{"compound": "tetragonal TaTi2Ru3", "space_group": "P4/mmm", "method": "LDA", "near-Fermi-level density of states (DOS, window half-width ≈ 0.2 eV) [states/eV per atom]": 0.577}
{"compound": "8H-SiC", "space_group": "P63mc", "system": "biaxially strained by -0.5% in the (0001) plane", "method": "r²SCAN", "cell length a [Å]": 3.063, "c-axis length [Å]": 20.15, "crystal density [g/cm^3]": 3.254, "average nearest-neighbor distance ⟨dNN⟩ [Å]": 1.878, "smallest first-neighbour distance of silicon [Å]": 1.877, "largest Si–ligand distance in the first coordination shell [Å]": 1.892, "measured": "unstrained SiC (2H wurtzite, P63mc): density 3.2 g/cm³ (single crystal, X-ray density, X-ray diffraction); unstrained SiC (8H, P63mc): a = 3.079, c = 20.147 Å (300 K)"}
{"compound": "cubic Cr3Si", "space_group": "Fm-3m", "method": "r2SCAN+SOC", "remark": "doubtful", "computed band gap Eg [eV]": 0.00, "measured": "Cr3Si (A15, Pm-3n): band gap 0 eV (metallic, no gap)"}
{"compound": "orthorhombic MnFe2", "space_group": "Cmcm", "system": "biaxially strained by +2.4% in the (100) plane", "method": "PET-OMat-S (machine-learned potential)", "lowest optical phonon frequency at Γ (imaginary shown as negative) [cm⁻¹]": 127.0}
{"compound": "AuIn2", "space_group": "C2/c", "method": "BLYP", "near-Fermi-level density of states (DOS, window half-width ≈ 0.2 eV) [states/eV per atom]": 0.372}
{"compound": "tetragonal Li4OI2", "space_group": "I4/mmm", "method": "PBEsol", "Voigt–Reuss–Hill shear modulus [GPa]": 16.94, "E_Hill [GPa]": 41.15, "elastic constant C11 [GPa]": 63.79, "elastic constant C12 [GPa]": 18.68, "elastic constant C13 [GPa]": 15.10}
{"compound": "Y6SnSiC2", "space_group": "Fm-3m", "method": "r2SCAN+SOC", "ΔEf [eV per atom]": -0.72}
{"compound": "tetragonal Y2FeZnC", "space_group": "P4/mmm", "method": "PBEsol+DMFT", "maximum PM-phase persistent d-shell moment [Bohr magnetons]": 0.364, "max. d-shell μ_inst [Bohr magnetons]": 1.823, "quasiparticle mass enhancement factor m*/mb": 1.341}
{"compound": "VCr2", "space_group": "I4/mmm", "method": "SCAN+rVV10", "volume per atom [A^3/atom]": 11.7}
{"compound": "rhombohedral Be2Zn5S5Te2", "space_group": "R3m", "method": "r²SCAN", "remark": "without LO-TO splitting", "highest Γ-point phonon frequency [cm⁻¹]": 613}
{"compound": "HgZn5S3Se3", "space_group": "P3m1", "method": "PBEsol+U", "computed minimum direct band gap [eV]": 0.955}
{"compound": "hexagonal BaZnGe", "space_group": "P63/mmc", "system": "biaxially strained by +1.6% in the (0001) plane", "method": "MACE-MPA-0 (machine-learned potential)", "strain-induced change in total energy [meV atom⁻¹]": 3.944, "half-trace of the in-plane stress tensor (compression negative) [GPa]": 1.345}
{"compound": "tetragonal CoSn2", "space_group": "I4/mcm", "method": "SevenNet-0 (machine-learned potential)", "lowest optical phonon frequency at Γ (imaginary shown as negative) [cm⁻¹]": 56.47}
{"compound": "L12 CrPd3", "space_group": "Pm-3m", "method": "PBEsol", "remark": "not the ground state", "ΔEf [eV per atom]": -0.05}
{"compound": "W5Mo3", "space_group": "Pm", "method": "PBEsol", "Debye temperature from elastic constants [K]": 378.1}
{"compound": "cubic ScTiRe4", "space_group": "F-43m", "method": "PBEsol+DMFT", "maximum PM-phase persistent d-shell moment [Bohr magnetons]": 0.135, "max. d-shell μ_inst [Bohr magnetons]": 1.596, "quasiparticle mass enhancement factor m*/mb": 1.038}
{"compound": "tetragonal GeO2", "space_group": "I41/amd", "method": "AFQMC", "energy of cohesion [eV per atom]": 4.968, "measured": "GeO2 (rutile, P42/mnm): cohesive energy 340.9 kcal/mol"}
{"compound": "tetragonal In3P2Sb", "space_group": "P-4m2", "method": "r²SCAN", "remark": "doubtful: the gap is so narrow that the bands may be inverted", "hole eff. mass (directional harmonic avg.) [m_e]": 0.074}
{"compound": "trigonal HfTiVN3", "space_group": "P3m1", "method": "r²SCAN", "computed band gap Eg [eV]": 0.00}
{"compound": "monoclinic Sc3HfZr2Ir6", "space_group": "C2/m", "method": "PET-MAD-S 1.6 (machine-learned potential)", "aggregate shear-wave velocity VS [km s⁻¹]": 2.069, "Debye temperature from elastic constants [K]": 267.8}
{"compound": "hexagonal Zr4ZnInN2", "space_group": "P-6m2", "method": "r2SCAN+rVV10+SOC", "near-Fermi-level density of states (DOS, window half-width ≈ 0.2 eV) [states/eV per atom]": 0.341}
{"compound": "Co2FeAl", "space_group": "Fm-3m", "system": "-3% biaxial strain in the (001) plane, other dimensions held", "method": "HISS", "computed band gap Eg [eV]": 0.00}
{"compound": "8H-ZnS", "system": "biaxially strained by +1.6% in the (11-20) plane", "method": "PBEsol", "remark": "without LO-TO splitting", "highest Γ-point phonon frequency [cm⁻¹]": 330, "measured": "unstrained ZnS (F-43m): highest zone-centre phonon 277 cm⁻¹ (Raman scattering at room temperature)"}
{"compound": "trigonal ZnLaNi2As2", "space_group": "P-3m1", "method": "SevenNet-0 (machine-learned potential)", "bulk modulus K [GPa]": 107}